Calculated properties

| Formula | Symmetry | Theory | Remark | Result | measured |
|---|---|---|---|---|---|
| rhombohedral alite (Ca3SiO5) | - | HSE06 | - | 300 K lattice thermal conductivity (LTC) along a from the Peierls–Boltzmann equation using HSE06 2.77 W m⁻¹ K⁻¹; HSE06 phonon thermal conductivity in the b direction at room temperature from Boltzmann transport theory 2.77 W m⁻¹ K⁻¹; component of the lattice thermal conductivity tensor along c at room temperature (DFT-HSE06, BTE) 2.49 W m⁻¹ K⁻¹; phonon MFP at 50% of cumulative κ_L at room temperature from the HSE06 Boltzmann transport equation 13.0 nm; isotopically pure mean κ_L at room temperature (HSE06, BTE) 2.68 W m⁻¹ K⁻¹; HSE06-BTE ratio of four-phonon to total scattering for heat-conducting modes at room temperature 11.0 % | - |
| tetragonal LaVO4 | - | HSE06 | - | 300 K lattice thermal conductivity (LTC) along a from the Peierls–Boltzmann equation using HSE06 6.68 W m⁻¹ K⁻¹; HSE06 phonon thermal conductivity in the b direction at room temperature from Boltzmann transport theory 6.68 W m⁻¹ K⁻¹; component of the lattice thermal conductivity tensor along c at room temperature (DFT-HSE06, BTE) 10.13 W m⁻¹ K⁻¹; phonon MFP at 50% of cumulative κ_L at room temperature from the HSE06 Boltzmann transport equation 37.7 nm; isotopically pure mean κ_L at room temperature (HSE06, BTE) 7.83 W m⁻¹ K⁻¹; HSE06-BTE ratio of four-phonon to total scattering for heat-conducting modes at room temperature 6.9 % | - |
| Cu3PSe3S | Cm | HSE06 | - | 300 K lattice thermal conductivity (LTC) along a from the Peierls–Boltzmann equation using HSE06 1.84 W m⁻¹ K⁻¹; HSE06 phonon thermal conductivity in the b direction at room temperature from Boltzmann transport theory 2.26 W m⁻¹ K⁻¹; component of the lattice thermal conductivity tensor along c at room temperature (DFT-HSE06, BTE) 2.21 W m⁻¹ K⁻¹; phonon MFP at 50% of cumulative κ_L at room temperature from the HSE06 Boltzmann transport equation 90.4 nm; isotopically pure mean κ_L at room temperature (HSE06, BTE) 2.14 W m⁻¹ K⁻¹; HSE06-BTE ratio of four-phonon to total scattering for heat-conducting modes at room temperature 13.0 % | - |
| HfSnO4 | C2/c | HSE06 | - | 300 K lattice thermal conductivity (LTC) along a from the Peierls–Boltzmann equation using HSE06 6.57 W m⁻¹ K⁻¹; HSE06 phonon thermal conductivity in the b direction at room temperature from Boltzmann transport theory 3.95 W m⁻¹ K⁻¹; component of the lattice thermal conductivity tensor along c at room temperature (DFT-HSE06, BTE) 6.50 W m⁻¹ K⁻¹; phonon MFP at 50% of cumulative κ_L at room temperature from the HSE06 Boltzmann transport equation 25.4 nm; isotopically pure mean κ_L at room temperature (HSE06, BTE) 5.71 W m⁻¹ K⁻¹; HSE06-BTE ratio of four-phonon to total scattering for heat-conducting modes at room temperature 6.3 % | - |
| NaAuO2 | P2_1/c | HSE06 | - | 300 K lattice thermal conductivity (LTC) along a from the Peierls–Boltzmann equation using HSE06 2.17 W m⁻¹ K⁻¹; HSE06 phonon thermal conductivity in the b direction at room temperature from Boltzmann transport theory 2.04 W m⁻¹ K⁻¹; component of the lattice thermal conductivity tensor along c at room temperature (DFT-HSE06, BTE) 3.31 W m⁻¹ K⁻¹; phonon MFP at 50% of cumulative κ_L at room temperature from the HSE06 Boltzmann transport equation 29.2 nm; isotopically pure mean κ_L at room temperature (HSE06, BTE) 2.45 W m⁻¹ K⁻¹; HSE06-BTE ratio of four-phonon to total scattering for heat-conducting modes at room temperature 26.1 % | - |
| icosahedral boron arsenide (B6As) | - | HSE06 | - | 300 K lattice thermal conductivity (LTC) along a from the Peierls–Boltzmann equation using HSE06 163.52 W m⁻¹ K⁻¹; HSE06 phonon thermal conductivity in the b direction at room temperature from Boltzmann transport theory 163.52 W m⁻¹ K⁻¹; component of the lattice thermal conductivity tensor along c at room temperature (DFT-HSE06, BTE) 132.71 W m⁻¹ K⁻¹; phonon MFP at 50% of cumulative κ_L at room temperature from the HSE06 Boltzmann transport equation 637.2 nm; isotopically pure mean κ_L at room temperature (HSE06, BTE) 166.17 W m⁻¹ K⁻¹; HSE06-BTE ratio of four-phonon to total scattering for heat-conducting modes at room temperature 1.1 % | thermal conductivity = 1.2 W/(cm K) (single crystal, 298 K), thermal conductivity = 1.2 W/(cm K) (rhombohedral) |
| orthorhombic BiNbO4 | - | HSE06 | - | 300 K lattice thermal conductivity (LTC) along a from the Peierls–Boltzmann equation using HSE06 3.30 W m⁻¹ K⁻¹; HSE06 phonon thermal conductivity in the b direction at room temperature from Boltzmann transport theory 2.90 W m⁻¹ K⁻¹; component of the lattice thermal conductivity tensor along c at room temperature (DFT-HSE06, BTE) 2.50 W m⁻¹ K⁻¹; phonon MFP at 50% of cumulative κ_L at room temperature from the HSE06 Boltzmann transport equation 8.0 nm; isotopically pure mean κ_L at room temperature (HSE06, BTE) 2.91 W m⁻¹ K⁻¹; HSE06-BTE ratio of four-phonon to total scattering for heat-conducting modes at room temperature 12.3 % | - |
| Mg2ZnV2O8 | Cmce | HSE06 | - | 300 K lattice thermal conductivity (LTC) along a from the Peierls–Boltzmann equation using HSE06 3.09 W m⁻¹ K⁻¹; HSE06 phonon thermal conductivity in the b direction at room temperature from Boltzmann transport theory 3.55 W m⁻¹ K⁻¹; component of the lattice thermal conductivity tensor along c at room temperature (DFT-HSE06, BTE) 3.65 W m⁻¹ K⁻¹; phonon MFP at 50% of cumulative κ_L at room temperature from the HSE06 Boltzmann transport equation 23.0 nm; isotopically pure mean κ_L at room temperature (HSE06, BTE) 3.46 W m⁻¹ K⁻¹; HSE06-BTE ratio of four-phonon to total scattering for heat-conducting modes at room temperature 12.5 % | - |
| TiGeO4 | Cmmm | HSE06 | - | 300 K lattice thermal conductivity (LTC) along a from the Peierls–Boltzmann equation using HSE06 14.15 W m⁻¹ K⁻¹; HSE06 phonon thermal conductivity in the b direction at room temperature from Boltzmann transport theory 16.13 W m⁻¹ K⁻¹; component of the lattice thermal conductivity tensor along c at room temperature (DFT-HSE06, BTE) 26.87 W m⁻¹ K⁻¹; phonon MFP at 50% of cumulative κ_L at room temperature from the HSE06 Boltzmann transport equation 25.2 nm; isotopically pure mean κ_L at room temperature (HSE06, BTE) 19.34 W m⁻¹ K⁻¹; HSE06-BTE ratio of four-phonon to total scattering for heat-conducting modes at room temperature 6.8 % | - |
| Y2O2S | Immm | HSE06 | - | 300 K lattice thermal conductivity (LTC) along a from the Peierls–Boltzmann equation using HSE06 12.51 W m⁻¹ K⁻¹; HSE06 phonon thermal conductivity in the b direction at room temperature from Boltzmann transport theory 14.43 W m⁻¹ K⁻¹; component of the lattice thermal conductivity tensor along c at room temperature (DFT-HSE06, BTE) 5.88 W m⁻¹ K⁻¹; phonon MFP at 50% of cumulative κ_L at room temperature from the HSE06 Boltzmann transport equation 24.9 nm; isotopically pure mean κ_L at room temperature (HSE06, BTE) 10.97 W m⁻¹ K⁻¹; HSE06-BTE ratio of four-phonon to total scattering for heat-conducting modes at room temperature 19.1 % | - |
| Na2PrIO6 | P2_1/c | HSE06 | - | 300 K lattice thermal conductivity (LTC) along a from the Peierls–Boltzmann equation using HSE06 1.17 W m⁻¹ K⁻¹; HSE06 phonon thermal conductivity in the b direction at room temperature from Boltzmann transport theory 1.13 W m⁻¹ K⁻¹; component of the lattice thermal conductivity tensor along c at room temperature (DFT-HSE06, BTE) 1.13 W m⁻¹ K⁻¹; phonon MFP at 50% of cumulative κ_L at room temperature from the HSE06 Boltzmann transport equation 4.3 nm; isotopically pure mean κ_L at room temperature (HSE06, BTE) 1.18 W m⁻¹ K⁻¹; HSE06-BTE ratio of four-phonon to total scattering for heat-conducting modes at room temperature 23.1 % | - |
| ScTa3O6 | P6_3/mcm | HSE06 | - | 300 K lattice thermal conductivity (LTC) along a from the Peierls–Boltzmann equation using HSE06 50.96 W m⁻¹ K⁻¹; HSE06 phonon thermal conductivity in the b direction at room temperature from Boltzmann transport theory 50.96 W m⁻¹ K⁻¹; component of the lattice thermal conductivity tensor along c at room temperature (DFT-HSE06, BTE) 9.92 W m⁻¹ K⁻¹; phonon MFP at 50% of cumulative κ_L at room temperature from the HSE06 Boltzmann transport equation 91.2 nm; isotopically pure mean κ_L at room temperature (HSE06, BTE) 37.31 W m⁻¹ K⁻¹; HSE06-BTE ratio of four-phonon to total scattering for heat-conducting modes at room temperature 2.9 % | - |
| ordered MgSe0.2S0.8 | I4/mmm | HSE06 | - | 300 K lattice thermal conductivity (LTC) along a from the Peierls–Boltzmann equation using HSE06 7.88 W m⁻¹ K⁻¹; HSE06 phonon thermal conductivity in the b direction at room temperature from Boltzmann transport theory 7.88 W m⁻¹ K⁻¹; component of the lattice thermal conductivity tensor along c at room temperature (DFT-HSE06, BTE) 5.34 W m⁻¹ K⁻¹; phonon MFP at 50% of cumulative κ_L at room temperature from the HSE06 Boltzmann transport equation 31.6 nm; isotopically pure mean κ_L at room temperature (HSE06, BTE) 7.17 W m⁻¹ K⁻¹; HSE06-BTE ratio of four-phonon to total scattering for heat-conducting modes at room temperature 13.6 % | - |
| Lu2Si2O7 | C2/m | HSE06 | - | 300 K lattice thermal conductivity (LTC) along a from the Peierls–Boltzmann equation using HSE06 11.29 W m⁻¹ K⁻¹; HSE06 phonon thermal conductivity in the b direction at room temperature from Boltzmann transport theory 7.83 W m⁻¹ K⁻¹; component of the lattice thermal conductivity tensor along c at room temperature (DFT-HSE06, BTE) 10.23 W m⁻¹ K⁻¹; phonon MFP at 50% of cumulative κ_L at room temperature from the HSE06 Boltzmann transport equation 71.2 nm; isotopically pure mean κ_L at room temperature (HSE06, BTE) 9.89 W m⁻¹ K⁻¹; HSE06-BTE ratio of four-phonon to total scattering for heat-conducting modes at room temperature 9.6 % | thermal conductivity = 8.7 W/(m K) (polycrystal, 295 K, steady-state thermoreflectance), thermal conductivity = 4.4 W/(m K) (295 K) |
| FeCrO3 | R-3 | HSE06 | without scattering by spins | 300 K lattice thermal conductivity (LTC) along a from the Peierls–Boltzmann equation using HSE06 15.38 W m⁻¹ K⁻¹; HSE06 phonon thermal conductivity in the b direction at room temperature from Boltzmann transport theory 15.38 W m⁻¹ K⁻¹; component of the lattice thermal conductivity tensor along c at room temperature (DFT-HSE06, BTE) 15.36 W m⁻¹ K⁻¹; isotopically pure mean κ_L at room temperature (HSE06, BTE) 15.43 W m⁻¹ K⁻¹; BTE-calculated κ_latt in the direction of easiest heat flow at room temperature (DFT-HSE06) 15.38 W m⁻¹ K⁻¹ | - |
| ordered Ga0.75Al0.25N | I-42m | HSE06 | - | 300 K lattice thermal conductivity (LTC) along a from the Peierls–Boltzmann equation using HSE06 123.08 W m⁻¹ K⁻¹; HSE06 phonon thermal conductivity in the b direction at room temperature from Boltzmann transport theory 123.08 W m⁻¹ K⁻¹; component of the lattice thermal conductivity tensor along c at room temperature (DFT-HSE06, BTE) 120.81 W m⁻¹ K⁻¹; phonon MFP at 50% of cumulative κ_L at room temperature from the HSE06 Boltzmann transport equation 388.7 nm; isotopically pure mean κ_L at room temperature (HSE06, BTE) 133.32 W m⁻¹ K⁻¹; HSE06-BTE ratio of four-phonon to total scattering for heat-conducting modes at room temperature 2.5 % | - |
| CaTi2O5 | Pmmn | HSE06 | - | 300 K lattice thermal conductivity (LTC) along a from the Peierls–Boltzmann equation using HSE06 7.24 W m⁻¹ K⁻¹; HSE06 phonon thermal conductivity in the b direction at room temperature from Boltzmann transport theory 4.37 W m⁻¹ K⁻¹; component of the lattice thermal conductivity tensor along c at room temperature (DFT-HSE06, BTE) 3.46 W m⁻¹ K⁻¹; phonon MFP at 50% of cumulative κ_L at room temperature from the HSE06 Boltzmann transport equation 8.8 nm; isotopically pure mean κ_L at room temperature (HSE06, BTE) 5.06 W m⁻¹ K⁻¹; HSE06-BTE ratio of four-phonon to total scattering for heat-conducting modes at room temperature 8.2 % | - |
| ScGa2RhO6 | Cm | HSE06 | - | 300 K lattice thermal conductivity (LTC) along a from the Peierls–Boltzmann equation using HSE06 19.72 W m⁻¹ K⁻¹; HSE06 phonon thermal conductivity in the b direction at room temperature from Boltzmann transport theory 50.01 W m⁻¹ K⁻¹; component of the lattice thermal conductivity tensor along c at room temperature (DFT-HSE06, BTE) 25.46 W m⁻¹ K⁻¹; phonon MFP at 50% of cumulative κ_L at room temperature from the HSE06 Boltzmann transport equation 112.3 nm; isotopically pure mean κ_L at room temperature (HSE06, BTE) 32.28 W m⁻¹ K⁻¹; HSE06-BTE ratio of four-phonon to total scattering for heat-conducting modes at room temperature 3.9 % | - |
| AgGa2Si2AsP4 | P1 | HSE06 | - | 300 K lattice thermal conductivity (LTC) along a from the Peierls–Boltzmann equation using HSE06 11.75 W m⁻¹ K⁻¹; HSE06 phonon thermal conductivity in the b direction at room temperature from Boltzmann transport theory 13.04 W m⁻¹ K⁻¹; component of the lattice thermal conductivity tensor along c at room temperature (DFT-HSE06, BTE) 12.68 W m⁻¹ K⁻¹; phonon MFP at 50% of cumulative κ_L at room temperature from the HSE06 Boltzmann transport equation 400.7 nm; isotopically pure mean κ_L at room temperature (HSE06, BTE) 12.67 W m⁻¹ K⁻¹; HSE06-BTE ratio of four-phonon to total scattering for heat-conducting modes at room temperature 6.3 % | - |
| Y3CuO6 | P-1 | HSE06 | - | 300 K lattice thermal conductivity (LTC) along a from the Peierls–Boltzmann equation using HSE06 6.19 W m⁻¹ K⁻¹; HSE06 phonon thermal conductivity in the b direction at room temperature from Boltzmann transport theory 7.18 W m⁻¹ K⁻¹; component of the lattice thermal conductivity tensor along c at room temperature (DFT-HSE06, BTE) 5.10 W m⁻¹ K⁻¹; phonon MFP at 50% of cumulative κ_L at room temperature from the HSE06 Boltzmann transport equation 29.4 nm; isotopically pure mean κ_L at room temperature (HSE06, BTE) 6.18 W m⁻¹ K⁻¹; HSE06-BTE ratio of four-phonon to total scattering for heat-conducting modes at room temperature 11.6 % | - |
| BaLa4Si3O13 | P-6 | HSE06 | - | 300 K lattice thermal conductivity (LTC) along a from the Peierls–Boltzmann equation using HSE06 1.84 W m⁻¹ K⁻¹; HSE06 phonon thermal conductivity in the b direction at room temperature from Boltzmann transport theory 1.84 W m⁻¹ K⁻¹; component of the lattice thermal conductivity tensor along c at room temperature (DFT-HSE06, BTE) 1.56 W m⁻¹ K⁻¹; phonon MFP at 50% of cumulative κ_L at room temperature from the HSE06 Boltzmann transport equation 35.9 nm; isotopically pure mean κ_L at room temperature (HSE06, BTE) 1.75 W m⁻¹ K⁻¹; HSE06-BTE ratio of four-phonon to total scattering for heat-conducting modes at room temperature 14.5 % | - |
| BaAgCuSiTe4 | Cc | HSE06 | - | 300 K lattice thermal conductivity (LTC) along a from the Peierls–Boltzmann equation using HSE06 0.77 W m⁻¹ K⁻¹; HSE06 phonon thermal conductivity in the b direction at room temperature from Boltzmann transport theory 0.58 W m⁻¹ K⁻¹; component of the lattice thermal conductivity tensor along c at room temperature (DFT-HSE06, BTE) 0.74 W m⁻¹ K⁻¹; phonon MFP at 50% of cumulative κ_L at room temperature from the HSE06 Boltzmann transport equation 31.2 nm; isotopically pure mean κ_L at room temperature (HSE06, BTE) 0.71 W m⁻¹ K⁻¹; HSE06-BTE ratio of four-phonon to total scattering for heat-conducting modes at room temperature 8.9 % | - |
| NiGaO3 | P-1 | HSE06 | without scattering by spins | 300 K lattice thermal conductivity (LTC) along a from the Peierls–Boltzmann equation using HSE06 14.51 W m⁻¹ K⁻¹; HSE06 phonon thermal conductivity in the b direction at room temperature from Boltzmann transport theory 13.54 W m⁻¹ K⁻¹; component of the lattice thermal conductivity tensor along c at room temperature (DFT-HSE06, BTE) 14.79 W m⁻¹ K⁻¹; isotopically pure mean κ_L at room temperature (HSE06, BTE) 13.75 W m⁻¹ K⁻¹; BTE-calculated κ_latt in the direction of easiest heat flow at room temperature (DFT-HSE06) 15.73 W m⁻¹ K⁻¹ | - |
| Fe-langasite Ba3Fe3NbSi2O14 | - | HSE06 | without scattering by spins | 300 K lattice thermal conductivity (LTC) along a from the Peierls–Boltzmann equation using HSE06 1.81 W m⁻¹ K⁻¹; HSE06 phonon thermal conductivity in the b direction at room temperature from Boltzmann transport theory 1.81 W m⁻¹ K⁻¹; component of the lattice thermal conductivity tensor along c at room temperature (DFT-HSE06, BTE) 2.89 W m⁻¹ K⁻¹; isotopically pure mean κ_L at room temperature (HSE06, BTE) 2.19 W m⁻¹ K⁻¹; BTE-calculated κ_latt in the direction of easiest heat flow at room temperature (DFT-HSE06) 2.89 W m⁻¹ K⁻¹ | - |
| BaTi4O9 | Pmmn | HSE06 | - | 300 K lattice thermal conductivity (LTC) along a from the Peierls–Boltzmann equation using HSE06 3.31 W m⁻¹ K⁻¹; HSE06 phonon thermal conductivity in the b direction at room temperature from Boltzmann transport theory 1.57 W m⁻¹ K⁻¹; component of the lattice thermal conductivity tensor along c at room temperature (DFT-HSE06, BTE) 1.92 W m⁻¹ K⁻¹; phonon MFP at 50% of cumulative κ_L at room temperature from the HSE06 Boltzmann transport equation 1.8 nm; isotopically pure mean κ_L at room temperature (HSE06, BTE) 2.28 W m⁻¹ K⁻¹; HSE06-BTE ratio of four-phonon to total scattering for heat-conducting modes at room temperature 12.1 % | thermal conductivity = 0.02 W/(cm K) (ceramic, 298 K) |
| Cu2CdSiTeSe3 | Cm | HSE06 | - | 300 K lattice thermal conductivity (LTC) along a from the Peierls–Boltzmann equation using HSE06 3.24 W m⁻¹ K⁻¹; HSE06 phonon thermal conductivity in the b direction at room temperature from Boltzmann transport theory 3.23 W m⁻¹ K⁻¹; component of the lattice thermal conductivity tensor along c at room temperature (DFT-HSE06, BTE) 2.90 W m⁻¹ K⁻¹; phonon MFP at 50% of cumulative κ_L at room temperature from the HSE06 Boltzmann transport equation 131.0 nm; isotopically pure mean κ_L at room temperature (HSE06, BTE) 3.16 W m⁻¹ K⁻¹; HSE06-BTE ratio of four-phonon to total scattering for heat-conducting modes at room temperature 14.6 % | - |